When tetragonal ZnSe (space group #136) is calculated with vdW-DF3-opt2, the atomic volume is 24.0 Å^3/atom. Measurements on ZnSe (F-43m) find a volume of 22.55 Å³/atom (diffraction).
We ran GGA-PBEsol on rhombohedral In₆NP₄As (space group #146) and found that its wavenumber of the lowest-lying optical phonon at the Brillouin zone centre (negative if imaginary) is 50.29 1/cm.
When tetragonal AgCd₂GaTe₄ (space group #121) is calculated with PET-OMat-S (machine-learned potential), the elastic tensor component C44 is 20.30 GPa, the polycrystalline Poisson's ratio ν (Hill average) is 0.325, the longitudinal acoustic velocity (polycrystalline average) is 3.179 km s⁻¹, the transverse acoustic velocity v_T in polycrystalline form is 1.617 km s⁻¹ and the Debye characteristic temperature from elastic data is 166.6 K.
We ran GGA-PBEsol on trigonal Ga₂AlN₃ (space group #156) and found that its wavenumber of the lowest-lying optical phonon at the Brillouin zone centre (negative if imaginary) is 121.5 1/cm, its average κ_L at room temperature is 129.4 W/m·K, its 300 K lattice thermal conductivity (LTC) transverse to the c axis is 146.2 W/m·K, its κ_L,c(300 K) is 95.83 W/m·K and its mean κ_lat of the monoisotopic crystal at room temperature is 143.6 W/m·K.